Computed values

Task: estimate the PET-OMat-S (machine-learned potential) result for rubidium auride (RbAu) (Pm3̄m, #221).
Answer: G_Hill 7.30 GPa, Young's modulus E in the Hill approximation 18.27 GPa, elastic stiffness c11 21.88 GPa, elastic stiffness c12 7.43 GPa, elastic stiffness c44 7.35 GPa and Voigt-Reuss-Hill Poisson ratio ν_VRH 0.251

Q: What does PET-OMat-S (machine-learned potential) give for Mo₂WTa₂ (I4mm, #107) (ε_biax = +1.5% in the (001) plane, all other strains zero)?
A: The energy relative to the unstrained structure is 12.42 meV per atom and the half-trace of the in-plane stress tensor (compression negative) is 7.688 GPa.

Experimentally, unstrained EuS (Fm-3m) has a saturation moment per atom of 3.4 μB (extrapolated to 0 K).
Task: estimate the GGA-PBE result for rock-salt EuS (Fm-3m) (+1.6% uniaxial strain along [111], other dimensions held).
Answer: total magnetic moment per atom 3.48 μB per atom

Task: estimate the revPBE result for CuIrLa₂Sb₄ (P4̄m2, #115).
Answer: enthalpy of formation -0.63 eV atom⁻¹

Task: estimate the GFN1-xTB (tight binding) result for ordered W₀.₅Mo₀.₅Se₂ (P6̄m2, #187) (biaxial ε∥ = +1.5%, (0001) plane).
Answer: me* 0.97 m₀

Q: What does GGA-PBEsol give for CoAgAsCl (R3m, #160)?
A: The enthalpy of formation is -0.15 eV atom⁻¹.

Q: What does LDA give for monoclinic cobalt monogermanide (biaxial ε∥ = +0.8%, (001) plane)?
A: The electronic DOS in a window of about ±0.2 eV centered on the Fermi energy is 0.542 states/eV per atom, the energy relative to the unstrained structure is 1.732 meV per atom and the half-trace of the in-plane stress tensor (compression negative) is 2.745 GPa.

When BaZrO3 (Pm-3m) is measured, a = 4.18 Å (cubic perovskite, single crystal XRD) and the density is 6.26 g/cm³ (cubic, theoretical (X-ray) density).
Q: What does GGA-PBEsol give for cubic barium zirconate?
A: The cell parameter a is 4.183 Å, the density ρ is 6.276 g/cm3, the mean nearest-neighbour (NN) spacing is 2.265 Å, the minimum first-shell coordination distance d_min of Ba is 2.958 Å and the maximum first-shell Ba–neighbour separation r_max is 2.958 Å.

Task: estimate the PBE+U result for CsK2V2F9 (P63/mmc).
Answer: mean atomic volume 17.8 Å³ per atom

Q: What does GGA-PBEsol give for Li₅MgP (P4/mmm, #123)?
A: The electronic DOS in a window of about ±0.2 eV centered on the Fermi energy is 0.320 states/eV per atom.

Q: What does PBEsol+D3(BJ) give for AlB₂As₃ (P6̄m2, #187) (remark: doubtful: it includes the strain energy of another functional's geometry)?
A: The enthalpy of formation is 0.32 eV atom⁻¹.

Q: What does r²SCAN give for Li4CuAsF3 (P6/mmm)?
A: The electronic DOS in a window of about ±0.2 eV centered on the Fermi energy is 0.448 states/eV per atom.

Q: What does PET-MAD-S 1.6 (machine-learned potential) give for PbLi₄Se₂I₂ (P4/mmm, #123) (+3.6% [100] uniaxial strain)?
A: The energy relative to the unstrained structure is 3.116 meV per atom and the uniaxial normal stress (compression negative) is 1.018 GPa.

Task: estimate the rVV10 result for a 2D slab of Ga₂AlIn₃Se₆ (remark: doubtful).
Answer: electron affinity (EA) 4.80 eV

Q: What does PET-OMat-S (machine-learned potential) give for Al8P3As5 (Pm) (-3.6% uniaxial strain along [001])?
A: The mean atomic volume is 22.0 Å³ per atom.

Q: What does SevenNet-0 (machine-learned potential) give for Sn₂AuSb₂ (Aea2, #41) (ε_biax = +2% in the (001) plane, all other strains zero)?
A: The energy relative to the unstrained structure is 5.722 meV per atom and the half-trace of the in-plane stress tensor (compression negative) is 1.489 GPa.

Experimentally, NiO (R-3m) has a band gap of 4.0 eV (powder, O K-edge x-ray emission and absorption).
Task: estimate the revTPSS result for nickel oxide (NiO) (R3̄m, #166).
Answer: calculated band gap Eg 1.32 eV

Task: estimate the rSCAN result for TiZrCa₂O₆ (Fm3̄m, #225) (remark: doubtful: it includes the strain energy of another functional's geometry).
Answer: enthalpy of formation -3.43 eV atom⁻¹

Task: estimate the GGA-PBEsol result for B₂NP (P3m1, #156) (+1% [11̄00] uniaxial strain).
Answer: energy relative to the unstrained structure 1.128 meV per atom and uniaxial normal stress (compression negative) 4.175 GPa

Task: estimate the HSE06@PBE result for zinc-blende hafnium carbide (P = 12 GPa).
Answer: calculated minimum direct band gap 0.676 eV

Measurements on GeO2 (P42/mnm) find a volume of 9.21 Å³/atom (diffraction).
Task: estimate the GGA-PBE result for rutile germanium dioxide (P4₂/mnm, #136).
Answer: mean atomic volume 9.8 Å³ per atom

Q: What does GGA-PBEsol give for LiBSiO₄ (I4̄, #82) (remark: without LO-TO splitting)?
A: The maximum zone-center phonon frequency (no LO-TO splitting) is 976 cm⁻¹.

Q: What does PET-MAD-S 1.6 (machine-learned potential) give for AlB₄N₅ (R3m, #160) (ε_biax = +2% in the (101̄0) plane, all other strains zero)?
A: The energy relative to the unstrained structure is 14.01 meV per atom and the half-trace of the in-plane stress tensor (compression negative) is 15.80 GPa.

Task: estimate the GGA-PBE result for Ta₃ZrSi₂ (Pmc2₁, #26) (biaxial ε∥ = -1.5%, (001) plane).
Answer: maximum first-shell Zr–neighbour separation r_max 3.385 Å and (001) out-of-plane strain 1.238 %

Task: estimate the PBE+D3(BJ) result for ZrHf₃S₃Se₅ (P3m1, #156) (biaxial ε∥ = +1.2%, (0001) plane).
Answer: cell parameter a 3.722 Å, unit-cell parameter c 23.68 Å, density ρ 6.534 g/cm3, mean nearest-neighbour (NN) spacing 2.615 Å, minimum first-shell coordination distance d_min of Se 2.682 Å and maximum first-shell Se–neighbour separation r_max 2.683 Å

Task: estimate the rVV10 result for ordered SnS₀.₅Se₀.₅ (Pmn2₁, #31) (P = 6 GPa) (remark: without LO-TO splitting).
Answer: maximum zone-center phonon frequency (no LO-TO splitting) 252 cm⁻¹

Measurements on LaAl2Ge2 (P-3m1) find a volume of 22.43 Å³/atom (diffraction).
Q: What does r²SCAN give for LaAl2Ge2 (P-3m1)?
A: The mean atomic volume is 22.5 Å³ per atom.

Task: estimate the rev-vdW-DF2 result for TaWS3Se (P3m1).
Answer: mean atomic volume 19.3 Å³ per atom

Q: What does r²SCAN give for RuNbLaKO₆ (F4̄3m, #216)?
A: The total magnetic moment per atom is 0.10 μB per atom.

Q: What does GGA-PBEsol give for a 2D slab of tin monoxide (SnO) (under an in-plane biaxial strain of +3%)?
A: The calculated minimum direct band gap is 2.482 eV.

Task: estimate the GGA-PBEsol result for NaK₂Cl₃ (P3̄m1, #164) (biaxial ε∥ = +1.5%, (0001) plane).
Answer: static dielectric constant 6.0

Q: What does r²SCAN give for hafnium silicate (HfSiO₄) (Fmmm, #69) (remark: doubtful)?
A: The hole effective mass (harmonic mean over directions) is 1.774 m₀.